First-principles data

Task: estimate the TPSSh result for In2AlAs2Sb (space group Cm).
Answer: V/N 28.6 Å³ per atom

Q: What does rMS-RPBEl give for Ag2InGaSe4 (space group I-42m)?
A: The formation energy per atom is -0.34 eV/atom.

Task: estimate the HSEsol result for rhombohedral Sc2N (space group R-3m).
Answer: bulk modulus B 114 GPa

Q: What does rev-vdW-DF2 give for SnCdS2 (space group Pmmm) (remark: doubtful: it includes the strain energy of another functional's geometry)?
A: The formation energy per atom is -0.58 eV/atom.

Task: estimate the PBEsol result for monoclinic ScIn2Te2S2 (space group Cm).
Answer: V/N 25.9 Å³ per atom

Task: estimate the r²SCAN+rVV10+SOC result for orthorhombic IrB (iridium monoboride) (space group Cmcm) (cell parameters taken from NiB).
Answer: calculated band gap 0.00 eV

Q: What does HSE06 give for tetragonal Hg5S2Se2Te (space group I-4m2)?
A: The formation energy per atom is -0.27 eV/atom.

Q: What does HSE06 give for orthorhombic TiAg (space group Pmma)?
A: The V/N is 17.4 Å³ per atom.
Measurements on TiAg (P4/mmm) find a volume of 17.17 Å³/atom (diffraction).

Q: What does MEAM (force field) give for Co3NiFe4 (space group Im-3m)?
A: The V/N is 11.6 Å³ per atom.

Q: What does PBEsol give for monoclinic Sc3Se2S2 (space group C2/m) (under biaxial strain of +2% in the (001) plane)?
A: The V/N is 21.0 Å³ per atom.

Q: What does LDA+SOC give for trigonal PdAuIn2 (space group P-3m1) (under biaxial strain of -1.5% in the (0001) plane)?
A: The D(E) averaged from about 0.2 eV below to about 0.2 eV above E_F is 0.455 states/eV per atom and the average electron speed at the Fermi level is 8.398 10⁵ m/s.

Task: estimate the r²SCAN+D3(BJ) result for hexagonal K3P (potassium phosphide) (space group P6/mmm).
Answer: D(E) averaged from about 0.2 eV below to about 0.2 eV above E_F 0.600 states/eV per atom and average electron speed at the Fermi level 1.139 10⁵ m/s